Simulation summary

YSc2O4 [Cmcm] was studied in r2SCAN meta-GGA, where its volume equals 11.8 Å³/atom.

Within r2SCAN meta-GGA, tetragonal Au$_5$Co$_4$ [I4/mmm] is found to have a volume of 15.0 Å³/atom.

trigonal Ga$_2$Mg$_2$Se$_4$S [P-3m1] was studied in r2SCAN+rVV10, where its volume equals 22.5 Å³/atom.

Within r2SCAN meta-GGA, Y17CoZr6O36 [P1] is found to have a volume of 14.4 Å³/atom.

SrTbF5 [P21/c] was studied in r2SCAN meta-GGA, where its volume equals 13.6 Å³/atom.

Within r2SCAN meta-GGA, triclinic strontium pyrovanadate is found to have a volume of 14.5 Å³/atom. Measurements on Sr2V2O7 (P41) find a volume of 14.50 Å³/atom (diffraction).

triclinic Al$_8$In$_7$Cu$_{16}$YSe$_{16}$S$_{16}$ [P1] was studied in r2SCANh, where its volume equals 21.4 Å³/atom.

Within r2SCAN+rVV10, Sc2SnSe4 [Fd-3m] is found to have a volume of 27.3 Å³/atom.

tetragonal MgSr$_2$N$_2$ [I4/mmm] was studied in r2SCAN meta-GGA, where its volume equals 20.1 Å³/atom.

tetragonal Zn$_3$Pt$_4$Hf [I4/mmm] was studied in r2SCAN meta-GGA, where its volume equals 15.2 Å³/atom.

triclinic NaPO$_3$ (sodium metaphosphate) [P-1] was studied in r2SCAN0, where its volume equals 12.5 Å³/atom. Experimentally, NaPO3 (P21/c) has a volume of 13.12 Å³/atom (diffraction).

Within r2SCAN meta-GGA, LaSc2Si4 [Immm] is found to have a volume of 19.6 Å³/atom.